MnGaGe (P4/nmm), uniaxial strain ∥ [100]: -2.4%, transverse dimensions constant by r²SCAN => total magnetic moment per atom 1.0 μB per atom; vs lab value: unstrained MnGaGe (P4/nmm): net moment = 0.553 μB/atom (at 4.2 K, from the saturation magnetisation)
CsNaMoCl6 (P312), (0001) plane strained biaxially by -2.4% by GGA-PBEsol => total magnetic moment per atom 0.2 μB per atom